[DFT (LDA)] AlPN2 in P3m1: electronic DOS in a window of about ±0.4 eV centered on the Fermi energy = 0.156 states/eV per atom
[rev-vdW-DF2] h-BN in P63/mmc, +1.5% biaxial strain in the (0001) plane (remark: without LO-TO splitting): maximum zone-center phonon frequency (no LO-TO splitting) = 1265 1/cm; vs measured: unstrained BN (hexagonal, AA' stacking, P63/mmc): highest zone-centre phonon 1367 cm⁻¹ (infrared spectroscopy)
[DFT-PBE] Ca3Mn2O7 in Cmcm, -2.4% uniaxial strain along [001]: magnetic moment = 0.50 μB per atom
[revPBE] Ni3Te2 in P21/m, +1% biaxial strain in the (001) plane, other dimensions held: electronic DOS in a window of about ±0.2 eV centered on the Fermi energy = 1.016 states/eV per atom, elastic strain energy = 2.001 meV per atom, mean in-plane stress (negative in compression) = 1.709 GPa